DFT results

We ran r2SCAN with the gap of G₀W₀@r2SCAN, with independent particles on tetragonal BaWO₄ (gap: G0W0, wavelength: 450, height: 90) and found that its largest principal refractive index at 450 nm is 1.86. When hexagonal Zr₆FeSn₂ (No. 189) is calculated with r2SCAN, the mean atomic volume is 22 A^3/atom. We ran r2SCAN on TlSe-type TlInTe₂ and found that its magnetic moment is 0.0 Bohr magnetons per atom. When tetragonal ZnAu₂O₄ (No. 141) is calculated with r2SCAN, the r2SCAN electron-phonon coupling constant λ at a doping of 0.05 electrons per atom is 0.321, the r2SCAN logarithmically averaged phonon energy ħω_log with 0.05 added electrons per atom is 19.5 meV, the superconducting Tc from an anisotropic r2SCAN calculation with 0.05 extra electrons/atom is 0.2 K and the r2SCAN superconducting Tc for n-type doping of 0.05 electrons/atom is 0.1 K. Experiment gives CaO (Fm-3m) a refractive index of 1.837 (cubic, 293 K). We ran an independent-particle absorption spectrum (r2SCAN, shifted to G0W0's gap) on rock-salt CaO (Fm-3m) (gap: G0W0, wavelength: 589, thickness: 500) and found that its calculated optical absorption edge minus bandgap is 0.45 eV, its refractive index n (λ = 589 nm) is 1.78 and its optical anisotropy Δn (589 nm) is 0.000. We ran r2SCAN on the (111) surface of ScAgAl2 (P4/mmm) and found that its E_surf is 1.3 J/m^2. When Cu3TaTe4 (P-43m) is calculated with an optimally tuned hybrid with spin-orbit coupling, the calculated bandgap is 1.8 eV. When hexagonal Ti₆AlGe (No. 187) is calculated with r2SCAN, the relative spread of the superconducting gap over the Fermi surface (r2SCAN, with any SOC correction) is 65 %, the clean-limit London penetration depth (r2SCAN, with any spin-orbit correction) is 97 nm, the ξ_clean (r²SCAN, incl. spin-orbit coupling correction, if any) is 221 nm, the electron–phonon coupling constant times mean square phonon energy (r2SCAN, including any spin–orbit correction) is 264 meV² and the logarithmic moment ω_log of the Eliashberg spectral function at the r2SCAN level, after any spin-orbit correction is 20.5 meV. We ran r2SCAN, from the Fermi surface on Ba2Ag3In2 (Cmcm) and found that its ⟨ωp⟩ is 3.19 eV. We ran r2SCAN on Y8C3OS4 (R-3m) and found that its λ × mean-squared phonon energy is 337 meV² and its logarithmic moment ω_log of the Eliashberg spectral function at the r2SCAN level, after any spin-orbit correction is 27.3 meV. We ran fully quasi-harmonic phonons in HSE06 (with r2SCAN's k-mesh correction) on wolframite-type ScNbO₄ and found that its mean linear thermal expansivity at T = 300 K from fully quasi-harmonic HSE06 phonons is 4.6 10⁻⁶/K. We ran r2SCAN+U on rhombohedral La₄MgMo₂O₁₂ (No. 148) and found that its max. atomic moment is 0.53 μB, its μ0M is 0.00 T and its energy of the lowest non-ferromagnetic order relative to the ferromagnetic state is -5 meV per magnetic atom. When CdTiO3 (Pna21) is measured, the volume is 11.03 Å³/atom (diffraction). When CdTiO3 (Pnma) is calculated with HSE06, the mean atomic volume is 11 A^3/atom. We ran r2SCAN on cubic Sc₃In₅O₁₂(1 1 0) surface (No. 230) and found that its E_surf is 0.7 J/m^2. We ran r2SCAN+rVV10 on rhombohedral Pb₄As₃ (No. 166) and found that its enthalpy of formation is -0.1 eV/atom. We ran PBEsol, with HSE06's band energies on rhombohedral CsBaBr₃ (No. 161) and found that its acoustic-phonon resistivity share ρac/ρ for electrons (nearest 5%) is 5 %, its electron momentum scattering time is 5 fs, its best-axis electron mobility from a full-matrix-element calculation is 22 cm² V⁻¹ s⁻¹, its abs(S) at ne = 10¹⁸ cm⁻³ (same model) is 380 μV K⁻¹, its conduction-band density-of-states mass from the HSE06 band structure is 0.41 m_0 and its acoustic-phonon contribution to the hole resistivity, to the nearest 5% is 10 %.